{"compound": "ordered ThSi₀.₂₅Ge₀.₇₅Se", "space_group": "C2/m", "method": "MACE-MPA-0 (machine-learned potential)", "V/N [A^3/atom]": 23.9}
{"compound": "Ca₄TiN₄", "space_group": "P1̄", "method": "PBEsol", "V/N [A^3/atom]": 15.3, "measured": "volume 15.77 Å³/atom (diffraction)"}